K$_2$ZnGeCl$_6$ [R3, #146] | r2SCAN+SOC | calculated minimum direct band gap 4.097 eV
B$_4$CO$_4$ [I-4, #82], external pressure of 2.5 GPa | hybrid DFT (HSE06) | calculated minimum direct band gap 7.363 eV
Cd$_5$SnS$_4$Te$_2$ [P3m1, #156] | hybrid DFT (HSE06) | calculated minimum direct band gap 0.932 eV
Cs$_2$PbCl$_5$Br [I4mm, #107] | DFT (PBEsol) | calculated minimum direct band gap 0.969 eV
TiSiC$_2$ [P3m1, #156] | DSH | calculated minimum direct band gap 1.924 eV
SrMg$_2$As$_2$ [P-3m1, #164], under uniaxial strain of +1.5% in the [0001] direction | B3LYP | calculated minimum direct band gap 2.857 eV
Zn$_4$SSe$_2$Te [R3m, #160] | r2SCAN0 | calculated minimum direct band gap 2.349 eV
Na$_4$Be$_4$AsP$_3$ [Imm2, #44] | DFT (LDA) | calculated minimum direct band gap 1.175 eV
MgSnF$_6$ (magnesium hexafluorostannate) [Fm-3m, #225] | DD-r2SCANH | calculated minimum direct band gap 12.19 eV
CaHgO$_2$ [P6$_3$/mmc, #194] | DFT (LDA) | calculated minimum direct band gap 2.199 eV
LiSrN [P42/mmc] | N12-SX | calculated minimum direct band gap 1.670 eV
H$_3$BOF$_4$ [P-1, #2], external pressure of 1.5 GPa | DD-r2SCANH | calculated minimum direct band gap 14.90 eV
SrB2C2 [I4/mcm] | PBEsol0 | calculated minimum direct band gap 2.011 eV
Li2NbSbO6 [R-3] | DFT (PBEsol) | calculated minimum direct band gap 3.341 eV
H2Cd2O3 [P-3m1] | HSE06+D3(BJ) | calculated minimum direct band gap 2.263 eV
La$_2$SeF$_2$Cl$_2$ [R-3m, #166] | HSE06+D3(BJ) | calculated minimum direct band gap 3.667 eV | harmonic mean of the directional hole effective masses 0.903 mₑ | Hill-averaged shear modulus G$_H$ 26.50 GPa | Young's modulus E in the Hill approximation 67.29 GPa | elastic stiffness constant C$_{11}$ 141.6 GPa | elastic stiffness constant C$_{12}$ 65.25 GPa
ZnCd$_5$S$_4$Se$_2$ [Cm, #8] | HLE17 | calculated minimum direct band gap 1.931 eV
CdNb$_2$O$_6$ (cadmium metaniobate) [C2/m, #12] | DFT (r2SCAN) | calculated minimum direct band gap 3.828 eV
InGaPAs [P3m1], +1.6% biaxial strain in the (10-10) plane | hybrid DFT (HSE06) | calculated minimum direct band gap 0.577 eV | strain energy per atom 5.549 meV/atom | ⟨σ$_∥$⟩ (tension positive) 2.241 GPa
tolovkite (IrSbS) [P213] | GW (G₀W₀@r2SCAN) | calculated minimum direct band gap 2.099 eV
Al$_2$SeS [R3m, #160] | HSE06+D3(BJ) | calculated minimum direct band gap 3.267 eV
YTaN$_2$O [Ima2, #46] | hybrid DFT (HSE06) | calculated minimum direct band gap 2.333 eV [measured: YTaN2O (alloy, Pnma): band gap = 2.1 eV (diffuse reflectance)]
Pb$_2$CdTeO$_6$ [Fm-3m, #225] | r2SCAN0 | calculated minimum direct band gap 4.769 eV
Li$_2$PbGeS$_3$Se [Cm, #8] | HISS | calculated minimum direct band gap 3.315 eV